Within MEAM (force field), AlN in F-43m, #216 (remark: without LO-TO splitting) is found to have a highest zone-center phonon of 805 cm⁻¹. In experiments on AlN (F-43m), the highest zone-centre phonon is 646 cm⁻¹ (film, infrared spectroscopic ellipsometry).
Ga5P2As2Sb in Imm2, #44 was studied in GGA-PBEsol (remark: without LO-TO splitting), where its highest zone-center phonon equals 346 cm⁻¹.